Simulation summary

At the PBEsol level, Ba2CoCuN (P4/mmm) (remark: without LO-TO splitting) shows an ω_max(Γ) of 829 cm⁻¹.
According to PET-OMat-S (machine-learned potential), chromium diarsenide (P6_3/mmc) (remark: without LO-TO splitting) has an ω_max(Γ) of 360 cm⁻¹.
According to EAM (force field), Al5Ag4 (P-1) (remark: without LO-TO splitting) has an ω_max(Γ) of 255 cm⁻¹.
At the PBEsol level, CdCr2C (R3m) (remark: without LO-TO splitting) shows an ω_max(Γ) of 714 cm⁻¹.
According to PBEsol, Cd2SrAs2 (P-3m1) (+0.8% uniaxial strain parallel to [0001]) (remark: without LO-TO splitting) has an ω_max(Γ) of 170 cm⁻¹.
According to HSE06, Al2Rh3Ni3 (Pmmm) (remark: doubtful; without LO-TO splitting) has an ω_max(Γ) of 328 cm⁻¹.
According to SevenNet-l3i5 (machine-learned potential), LiUO3 (R-3c) (remark: without LO-TO splitting) has an ω_max(Γ) of 579 cm⁻¹.
At the r2SCAN level, In2AlCu3Co6 (C2/m) (remark: doubtful; without LO-TO splitting) shows an ω_max(Γ) of 340 cm⁻¹.
According to EAM (force field), Ag5Co (P4/mmm) (remark: without LO-TO splitting) has an ω_max(Γ) of 216 cm⁻¹.
According to CAM-B3LYP, orthopyroxene magnesium metagermanate (remark: without LO-TO splitting) has an ω_max(Γ) of 939 cm⁻¹. Experimentally, MgGeO3 (Pbca) has a highest zone-centre phonon of 903 cm⁻¹ (powder, micro-Raman spectroscopy).
At the PET-OMat-S (machine-learned potential) level, Ni2RuCoSi4 (P4mm) (remark: without LO-TO splitting) shows an ω_max(Γ) of 410 cm⁻¹.
According to PBEsol, PtPd2Al (P4/mmm) (remark: without LO-TO splitting) has an ω_max(Γ) of 240 cm⁻¹.
At the PET-MAD-S 1.6 (machine-learned potential) level, VBiBa2N4 (P4mm) (remark: without LO-TO splitting) shows an ω_max(Γ) of 863 cm⁻¹.
According to SevenNet-0 (machine-learned potential), BAl3As2P2 (Pm) (remark: without LO-TO splitting) has an ω_max(Γ) of 607 cm⁻¹.
At the SevenNet-0 (machine-learned potential) level, ordered Ba0.5Ca0.5Sc2O4 (F-43m) (remark: without LO-TO splitting) shows an ω_max(Γ) of 664 cm⁻¹.
According to PET-OMat-S (machine-learned potential), CsRbCa2As2 (P4mm) (remark: without LO-TO splitting) has an ω_max(Γ) of 208 cm⁻¹.
According to PBEsol, ordered Ba1.5Sr0.5PbO3 (P-3m1) (remark: without LO-TO splitting) has an ω_max(Γ) of 613 cm⁻¹.
At the PET-OMat-S (machine-learned potential) level, MoW2Ge2Si4 (Fmm2) (remark: without LO-TO splitting) shows an ω_max(Γ) of 398 cm⁻¹.
According to PBEsol, ZrCo3Al2 (P4/mmm) (remark: without LO-TO splitting) has an ω_max(Γ) of 384 cm⁻¹.
According to LDA, BaNaP (F-43m) (remark: without LO-TO splitting) has an ω_max(Γ) of 202 cm⁻¹.
According to PET-OMat-S (machine-learned potential), Mn7Pb (Fm-3m) (remark: without LO-TO splitting) has an ω_max(Γ) of 291 cm⁻¹.
According to HSEsol, GaCuSr (P6_3/mmc) (remark: without LO-TO splitting) has an ω_max(Γ) of 175 cm⁻¹.
According to PET-MAD-S 1.6 (machine-learned potential), RhCs3F6 (R-3) (remark: without LO-TO splitting) has an ω_max(Γ) of 515 cm⁻¹.
According to PET-OMAD-S+D3(BJ) (machine-learned potential), C20H8S2 (P2_1/c) (remark: without LO-TO splitting) has an ω_max(Γ) of 3099 cm⁻¹.